Calculated properties

Q: What does DFT (PBEsol) give for LaZnSn2Si [I4mm, tetragonal]?
A: The volume is 23.3 Å³/atom.

Task: estimate the DFT (PBEsol) result for BeHgZnS3 [Imm2, orthorhombic] (+1.5% biaxial strain parallel to (100)).
Answer: volume 19.5 Å³/atom

Q: What does DFT (PBEsol) give for B2 PdIn (-2% biaxial strain parallel to (111))?
A: The volume is 16.8 Å³/atom.

Task: estimate the PET-OMat-S (machine-learned potential) result for Hf2Cr3Pt [R-3m, rhombohedral].
Answer: volume 15.4 Å³/atom

Task: estimate the PET-MAD-S 1.6 (machine-learned potential) result for CsAcTe2 [R-3m].
Answer: volume 45.3 Å³/atom

Task: estimate the r2SCAN meta-GGA result for 2H-SiC [P63mc] (-1.6% uniaxial strain along [1-100]).
Answer: volume 10.2 Å³/atom
Experiment gives unstrained SiC (P63mc) a volume of 10.34 Å³/atom (diffraction).

Task: estimate the HSE06 hybrid DFT result for TlGeSbBr6 [P312, trigonal].
Answer: volume 37.4 Å³/atom

Q: What does BEEF-vdW give for chalcostibite CuSbS2 (under 4 GPa)?
A: The volume is 20.4 Å³/atom.
When CuSbS2 (Pnma) at ambient pressure is measured, the volume is 20.70 Å³/atom (diffraction).

Task: estimate the r2SCAN+rVV10 result for LaYO3 [C2/m].
Answer: volume 14.9 Å³/atom

Task: estimate the optB88-vdW result for SnGeIn2S5 [R3m].
Answer: volume 23.7 Å³/atom

Q: What does r2SCAN+D3(BJ) give for PtNO2F6 [Cmmm, orthorhombic] (under 3 GPa)?
A: The volume is 11.6 Å³/atom.

Q: What does SOGGA give for Sc6TeS12 [R-3]?
A: The volume is 20.0 Å³/atom.

Task: estimate the DFT (PBEsol) result for CaAgSb [P63mc, hexagonal].
Answer: volume 24.0 Å³/atom
Measurements on CaAgSb (Pnma) find a volume of 24.75 Å³/atom (diffraction).

Task: estimate the DFT (PBEsol) result for Sc2CuIn [P4/mmm, tetragonal].
Answer: volume 19.1 Å³/atom

Task: estimate the r2SCAN meta-GGA result for Mo3Ru4Al [Cmmm, orthorhombic].
Answer: volume 14.2 Å³/atom

Q: What does DFT (PBEsol) give for Hg3CdSe4 [R3m, rhombohedral]?
A: The volume is 28.7 Å³/atom.

Task: estimate the HISS result for CaYB2O6 [R-3, rhombohedral].
Answer: volume 12.2 Å³/atom

Task: estimate the r2SCAN meta-GGA result for ZrCuSn [P63mc, hexagonal] (+1% biaxial strain parallel to (0001)).
Answer: volume 19.0 Å³/atom

Task: estimate the DFT (PBEsol) result for TiAgAl2 [Fm-3m, cubic].
Answer: volume 15.8 Å³/atom

Task: estimate the DFT (PBEsol) result for YP5 [P21/m, monoclinic] (+0.8% uniaxial deformation along [010]).
Answer: volume 19.6 Å³/atom

Task: estimate the DFT (PBEsol) result for BeO [P42/mnm].
Answer: volume 7.1 Å³/atom
As measured, it has a volume of 6.97 Å³/atom (diffraction).

Q: What does r2SCAN meta-GGA give for NaScPb2O6 [R3, rhombohedral] (+1% biaxial strain parallel to (10-10))?
A: The volume is 13.4 Å³/atom.

Task: estimate the DFT (PBEsol) result for PdAu3 [Pmm2, orthorhombic].
Answer: volume 16.4 Å³/atom

Q: What does MACE-MPA-0 (machine-learned potential) give for MgLu3O [Pm-3m, cubic]?
A: The volume is 21.5 Å³/atom.